First-principles data

Q: What does PBE give for Na2B8O13 (P21/c)?
A: The unit-cell edge length a is 8.644 Å, the b-axis length is 18.086 Å, the c-axis length is 6.636 Å and the interaxial angle β is 93.98 °.

Task: estimate the PBE0 result for pyrite-type osmium ditelluride.
Answer: unit-cell edge length a 6.399 Å
Measurements on it find a = 6.397 Å (experimental value quoted from Dey and Jain 2004).

Q: What does HSE06+D3 give for hexagonal LaOs2 (P6_3/mmc)?
A: The unit-cell edge length a is 5.237 Å and the c-axis length is 9.211 Å.
When it is measured, a = 5.419, c = 9.083 Å (MgZn2 type (C14)).

Task: estimate the LAK result for zinc-blende beryllium sulfide.
Answer: unit-cell edge length a 4.894 Å
Experiment gives it a = 4.865 Å (sphalerite, 298 K).

Q: What does rVV10 give for monoclinic RbPb2Cl5 (P2_1/c)?
A: The unit-cell edge length a is 9.033 Å, the b-axis length is 7.999 Å, the c-axis length is 12.593 Å and the interaxial angle β is 90.18 °.

Q: What does revPBE give for CaFe2O4-type strontium indate?
A: The unit-cell edge length a is 10.049 Å, the b-axis length is 3.339 Å and the c-axis length is 11.735 Å.
In the lab, SrIn2O4 (Pnma) shows a = 9.809, b = 3.265, c = 11.449 Å (diffraction, on the paper's own axes).

Q: What does vdW-DF2 give for IrAs3 (Im-3)?
A: The unit-cell edge length a is 8.876 Å.
Measurements on IrAs3 (Im-3) find a = 8.467 Å.

Q: What does r2SCAN+D4 give for rock-salt AgCl (Fm-3m)?
A: The unit-cell edge length a is 5.515 Å.
In experiments on AgCl (Fm-3m), a = 5.549 Å (chlorargyrite, rock salt, 299 K, X-ray diffraction).

Task: estimate the r²SCAN result for C15 HoPt2.
Answer: unit-cell edge length a 7.614 Å
When it is measured, a = 7.586 Å (diffraction).

Q: What does r2SCAN0 give for B1 yttrium antimonide?
A: The unit-cell edge length a is 6.201 Å.
Measurements on YSb (Fm-3m) find a = 6.165 Å (NaCl type).

Task: estimate the r²SCAN result for orthorhombic CsHoZnTe3 (Cmcm).
Answer: unit-cell edge length a 4.400 Å, b-axis length 17.109 Å and c-axis length 11.656 Å
When it is measured, a = 4.376, b = 16.721, c = 11.582 Å (153 K, X-ray diffraction, on the paper's own axes).

Q: What does PBEsol give for triclinic AgBiP2S6 (P-1)?
A: The unit-cell edge length a is 6.348 Å, the c-axis length is 9.643 Å, the angle between the b and c axes is 93.32 ° and the angle between the a and b axes is 96.70 °.
Measurements on it find a = 6.383, b = 7.144, c = 9.537 Å (single crystal, 298 K, single-crystal X-ray diffraction, on the paper's own axes).

Q: What does MS2 give for blue gold (AuIn2)?
A: The unit-cell edge length a is 6.535 Å.
When AuIn2 (Fm-3m) is measured, a = 6.515 Å (fluorite type).

Task: estimate the revTPSS result for B2 PdIn.
Answer: unit-cell edge length a 3.241 Å
When it is measured, a = 3.249 Å (B2).

Task: estimate the HSE06 result for orthorhombic LiFePO4 (lithium iron phosphate) (Pnma).
Answer: unit-cell edge length a 10.343 Å, b-axis length 6.004 Å and c-axis length 4.689 Å
In the lab, it shows a = 4.695, b = 10.319, c = 6.003 Å (olivine, powder, 300 K, Pbnm setting, X-ray diffraction, on the paper's own axes).

Task: estimate the r2SCANh result for rock-salt calcium selenide.
Answer: unit-cell edge length a 5.935 Å
Experiment gives it a = 5.91 Å (rocksalt).